Task: estimate the DFT (r2SCAN) result for L12 FePt3 (Pm-3m).
Answer: ρ_calc 18.17 g/cc, formation energy with respect to competing phases -32 meV atom⁻¹, crystal binding energy relative to isolated atoms 5.73 eV atom⁻¹ and electronic density of states at the Fermi level N(EF) 0.73 per eV per atom
Experimentally, FePt3 (Pm-3m) has a density of 18.42 g/cm³ (isoferroplatinum, calculated from X-ray cell).

Q: What does r²SCAN+rVV10 give for Sb2I3Cl3 (R3, No. 146)?
A: The formation energy with respect to competing phases is 44 meV atom⁻¹.

Task: estimate the DFT (r2SCAN) result for cubic Laves phase ThOs2.
Answer: V/N 19.0 Å3/atom
As measured, it has a volume of 19.04 Å³/atom (diffraction).

Task: estimate the DFT (r2SCAN) result for CaSiH (Cmcm).
Answer: phonon-limited resistivity at room temperature along the most conductive direction (r2SCAN) 16.31 uOhm cm, maximum-to-minimum directional resistivity ratio from the r²SCAN functional 3.64, ρph(77 K) from Ziman's formula with r2SCAN 4.62 uOhm cm, temperature coefficient of the phonon-limited resistivity at room temperature in r2SCAN 0.387 % per K, Drude relaxation time at room temperature (r2SCAN) 8.9 fs and r2SCAN plasma frequency 4.21 eV